Computed values

At the HSE12s level, a neutral native Ag interstitial in Ag5Cu2 in No. 12 (calculated in a cell of 35 atoms) shows a DOS within ~0.4 eV of EF of 0.234 states/eV per atom.
At the DFT (r2SCAN) level, Rh-site Ru in Sc4RhNi2Zn in No. 166 (substitution level 1/4) shows an a-axis lattice constant of 4.533 angstrom, a cell parameter along the c axis of 22.32 angstrom, an average distance from the dopant site to its 8 nearest neighbors of 2.742 angstrom and a volumetric strain based on volume per atom of -0.109 %.
According to DFT (PBEsol), a (100) slab of CePd2Si2 (~8 Å thick, outermost Ce replaced by Ca) has a ⟨dNN⟩ of 2.512 angstrom, a z_max − z_min of the atomic positions of 6.290 angstrom and a dNN between a substituted site and the rest of the film of 3.112 angstrom.
At the HISS level, Sb-site P in chalcopyrite-type ZnSnSb2 (substitution level 1/16) shows a computed maximum bandgap in the neighbourhood of the Fermi energy of 0.873 eV and a computed HOMO-LUMO gap of 0.873 eV. Experiment gives undoped ZnSnSb2 (I-42d) a band gap of 0.4 eV.
At the DFT (PBEsol) level, Ru2PtAg in No. 160 shows a computed band gap of 0.00 eV.
At the hybrid DFT (HSE06) level, LaScTl2Se4 in No. 10 shows a computed maximum bandgap in the neighbourhood of the Fermi energy of 1.510 eV and a computed HOMO-LUMO gap of 1.510 eV.
According to MACE-MPA-0 (machine-learned potential), the Sc2CoSi2(100) surface in No. 127 (12.2 Å thick layer) has a surface energy of 1.64 J/m^2.
At the r2SCAN+SOC level, the SrAu5Zn(100) surface in No. 119 (10.7 Å thick layer) shows a work function of 4.55 eV.